Calculated properties

Compound & Space group & Case & observed & Method & Remark & Result \\
\hline
AlB$_2$N$_2$P & Cm & - & - & LDA & without LO-TO splitting & top zone-centre optical mode 1405 1/cm \\
MnTe & Cmcm & uniaxial strain ∥ [010]: -1% & unstrained MnTe (P63/mmc): ordered moment 4.35 μB (single crystal, for Mn, single-crystal neutron diffraction at 90 K) & PBEsol & doubtful: the cell may not be fully relaxed & DOS within ~0.4 eV of E$_F$ 0.713 states/eV per atom; largest atomic spin magnetic moment 3.412 μ_B; tension-positive uniaxial stress -0.711 GPa \\